First-principles data

RS-DDH gives C2ZnN2 (I-42d) (keeping the C2HgN2 lattice) a theoretical E_gap of 9.8 eV.
PET-OMat-S (machine-learned potential) predicts that intermetallic Mn3Cu2Cd3 (Immm) has a lowest optical phonon frequency at Γ (imaginary shown as negative) of 76.17 cm^-1.
SOGGA predicts that RuNi5Cu2 (P-6m2) has an atomic volume of 11 Å³ per atom.
DFT-r2SCAN gives SnSi4C (P3m1) (remark: doubtful: it includes the strain energy of another functional's geometry) a ΔH_f of 0.3 eV atom⁻¹.
DFT-r2SCAN predicts that CdMgSi2As4 (I-4) has a Debye temperature (elastic) of 323.0 K.
PBEsol+DMFT gives intermetallic Fe2MnPd (Fm-3m) (at a pressure of 5 GPa) a theoretical E_gap of 0.0 eV.
MACE-MPA-0 (machine-learned potential) gives intermetallic ScNi2Ga (Cmcm) an incompressibility of 115 GPa.
MACE-MPA-0 (machine-learned potential) gives intermetallic NiAu2 (C2/m) a ΔH_f of 0.1 eV atom⁻¹.
Stillinger-Weber (force field) predicts that Cd5SSeTe3 (R3m) (ordered R3m structure with 29% unlike-atom pairs) has an energy measured from that of the R3m ordering with an unlike-pair fraction of 14% of 0.041 meV per atom.
WC gives CaCrRh2 (P4/mmm) a total magnetic moment per atom of 0.5 μB per atom.
DFT-PBEsol predicts that intermetallic Ru5Ni3 (Im-3m) has a theoretical E_gap of 0.0 eV.
DFT-r2SCAN gives Fe6Si (iron silicide) (R-3m) (at a pressure of 2.5 GPa) an electronic density of states near the Fermi level (within about 0.2 eV) of 0.612 states/eV per atom, a spin polarization P close to the Fermi level of -36.79 % and a maximum local spin moment of 2.539 μB.
MACE-MPA-0 (machine-learned potential) gives intermetallic Nb3RuMo4 (P4/mmm) a C44 of 50.85 GPa, a Poisson's ratio ν_H in the Hill approximation of 0.385, a longitudinal wave velocity of the polycrystalline aggregate of 6.070 km/s, an isotropic aggregate V_S of 2.628 km/s and a Debye temperature (elastic) of 348.4 K.
PBEsol+DMFT predicts that Ba2LaRuO6 (barium lanthanum ruthenium oxide) (R-3) ([0001] axis strained by +3%, remaining dimensions unchanged) has a largest screened d-shell local moment in the paramagnetic phase of 2.400 μB and a largest instantaneous d-shell magnetic moment of 2.711 μB.
DFT (LDA) gives intermetallic La2PtCuAl4 (Amm2) an atomic volume of 20 Å³ per atom.
DFT-PBEsol gives HfMgTi2Sb2 (hafnium magnesium titanium antimonide) (I4mm) a C44 of 13.17 GPa, a Poisson's ratio ν_H in the Hill approximation of 0.360, a longitudinal wave velocity of the polycrystalline aggregate of 4.228 km/s, an isotropic aggregate V_S of 1.978 km/s and a Debye temperature (elastic) of 242.2 K.
PBEsol+DMFT predicts that intermetallic InFeRh4Al2 (P4/mmm) (remark: not the ground state) has a largest screened d-shell local moment in the paramagnetic phase of 2.987 μB and a largest instantaneous d-shell magnetic moment of 3.109 μB.
DFT-r2SCAN gives CoSr2N2O8 (C2/m) a ΔH_f of -1.3 eV atom⁻¹.
DFT-r2SCAN predicts that Mo2V4ZrHfC6 (Pm) has a ΔH_f of -0.5 eV atom⁻¹.
DFT-PBEsol gives Sc2NiGaO6 (scandium nickel gallium oxide) (R3) an electronic density of states near the Fermi level (within about 0.2 eV) of 0.333 states/eV per atom, a spin polarization P close to the Fermi level of 99.95 % and a maximum local spin moment of 0.732 μB.
OFR2 predicts that intermetallic W2RhAl3 (R-3m) has a theoretical E_gap of 0.0 eV.
DFT-r2SCAN predicts that Sn3GeO8 (Immm) ((001) biaxial strain, ε = -1.6%) has an atomic volume of 11 Å³ per atom.
DFT-r2SCAN predicts that NiSeTe (P213) (at a pressure of 2.5 GPa) has an a-axis length of 6.104 Å, a volumetric mass density of 7.747 g cm⁻³ and a volume change of -2.913 %. Experiment gives NiSeTe (kitkaite, P-3m1) at ambient pressure a density of 7.22 g/cm³ (natural mineral).
DFT-HSE06 gives Sn3HfS7Se (R3m) ((0001) in-plane biaxial strain of -2.4%, no out-of-plane cell relaxation) a theoretical min. direct gap of 1.497 eV, a reciprocal of the direction-averaged inverse hole effective mass of 0.771 m0, a strain energy of 10.33 meV per atom and a direction-averaged in-plane stress σ_ip (positive for tension) of -2.916 GPa.
DFT-r2SCAN gives lead disulfide (Pnma) a theoretical min. direct gap of 0.660 eV.
rMS-RPBEl gives In5P4Sb (R3m) a theoretical E_gap of 0.0 eV.
LDA (VWN) gives tricopper germanide (I4/mmm) an electronic density of states near the Fermi level (within about 0.2 eV) of 0.270 states/eV per atom and an average electron speed at the Fermi level of 8.303 10⁵ m/s.
DFT-r2SCAN predicts that Cu5Si (C2/m) has an atomic volume of 12 Å³ per atom.
HSE06+BSE gives Tl2ZnF4 (thallium zinc fluoride) (I4/mmm) ((001) biaxial strain, ε = +1%) a median optical transition energy of 6.600 eV.
rSCAN gives Ag2BeSiTe3S (P1) a theoretical min. direct gap of 1.517 eV.
DFT-PBEsol gives intermetallic Pd5Cu3 (P4/mmm) an atomic volume of 13 Å³ per atom.
DFT-PBEsol gives Ta2O5 (C2/m) (at 3 GPa) a theoretical min. direct gap of 2.044 eV. Measurements on Ta2O5 (Amm2) at ambient pressure find a band gap of 4.0 eV (powder, diffuse reflectance).